1. Hf2Ge (I4/mcm), [100] axis strained uniaxially by +1.5%: r2SCAN+SOC volume per atom 19.3 Å³/atom
2. lutetium tantalate (I-4m2): MACE-MPA-0 (machine-learned potential) (remark: doubtful: the cell is unstable against strain in DFT) B0 170 GPa
3. ZrTa2Si2C5 (P3m1): DFT-PBEsol heat of formation 0.01 eV per atom
4. HfSc2Zn (P4/mmm), at the lattice parameters of MgSc2Hf: DFT-PBEsol resistivity–mean free path product in the basal plane 12.72 10⁻¹⁶ Ω m²
5. Al2Zn2Se5 (P-3m1): SCAN conduction-band effective mass 0.31 mₑ
6. In3AlP4 (P-4m2): B1WC calculated energy band gap 1.85 eV; vs experiment: In3AlP4 (alloy, P63mc): band gap = 2.05 eV (nanostructure, 300 K, cathodoluminescence)
7. CsCl-type cobalt monosilicide (Pm-3m), biaxially strained by -2.25% in the (001) plane: WC mean density of states in a window of roughly ±0.2 eV centred on EF 0.671 states/eV per atom, ⟨vF⟩ 3.357 10⁵ m/s, electron spin polarization in an energy window around EF -34.75 %, largest on-site spin moment 0.465 μ_B
8. SnPt5P (P4/mmm): SCAN calculated energy band gap 0.00 eV